Calculated properties

crystal  space group  case  lab value  method  remark  top optical phonon [cm-1]
BiTl2Na  Fm-3m  -  -  PBE  doubtful: differences from other cells or methods may come from unequal k-meshes, smearings or other settings; without LO-TO splitting  105
AuTi3C  Pm-3m  -  -  optB88-vdW  without LO-TO splitting  673
monoclinic NiP2  C2/c  +1.6% biaxial strain in the (100) plane, other dimensions held  -  MACE-MPA-0+D3(BJ) (machine-learned potential)  without LO-TO splitting  364
Al8TaTi3  Imm2  -  -  EAM (force field)  without LO-TO splitting  284
GeSi7  Pm  [010], [100] shear strain component = +1.5%  -  GFN1-xTB (tight binding)  without LO-TO splitting  444
SnGe2C3  Imm2  -  -  PET-MAD-S 1.6 (machine-learned potential)  without LO-TO splitting  729
Sb2Ga3AlP6  P1  -  -  PET-OMat-S (machine-learned potential)  without LO-TO splitting  402
tetragonal BTO  -  -1% [100] uniaxial strain  unstrained BaTiO3 (P4mm): highest zone-centre phonon 519 cm⁻¹ (polycrystal, Raman)  PBEsol  without LO-TO splitting  526
HfTi3  P4/mmm  +2.25% shear strain between [110] and [001]  -  PBE  without LO-TO splitting  218
zirconium nitride  P6_3/mmc  biaxially strained by +1.5% in the (0001) plane  -  r²SCAN  without LO-TO splitting  619
SnGeSe2  -  sheet, +2% biaxial strain in its plane  -  PET-OMAD-S (machine-learned potential)  without LO-TO splitting  220
Ni3Pt  Pm-3m  in the MnNi3 lattice  -  PBEsol  without LO-TO splitting  318
ω-titanium  -  +1% [11-20] uniaxial strain  -  spline MEAM (force field)  without LO-TO splitting  214
ZrS2  -  sheet, on the lattice of TiS2  -  PBE  without LO-TO splitting  383
Cd2SeTe  R3m  biaxially strained by +3% in the (0001) plane  -  vdW-DF2  without LO-TO splitting  154
FeMn3Ge4  R3  -  -  MACE-MPA-0 (machine-learned potential)  without LO-TO splitting  249
ZrAsBr  -  sheet  -  PBEsol  without LO-TO splitting  266
Ba2ScSbS6  Fm-3m  -  -  PET-OMat-S (machine-learned potential)  without LO-TO splitting  372
MoSeTe  -  isolated sheet  -  SevenNet-l3i5 (machine-learned potential)  without LO-TO splitting  314
Nb2CP  P6_3/mmc  -  -  MACE-MPA-0 (machine-learned potential)  without LO-TO splitting  530
Ga3PAs2  Imm2  -2.25% [001] uniaxial strain  -  GFN1-xTB (tight binding)  without LO-TO splitting  312
CuSrN  P6_3/mmc  -  -  vdW-DF2  without LO-TO splitting  248
wurtzite zinc telluride  P6_3mc  -  ZnTe (F-43m): highest zone-centre phonon 176.8 cm⁻¹ (inelastic neutron scattering at room temperature)  SevenNet-0 (machine-learned potential)  without LO-TO splitting  156
rock-salt LaAs  Fm-3m  +4.5% biaxial strain in the (001) plane, other dimensions held  -  PBE  without LO-TO splitting  129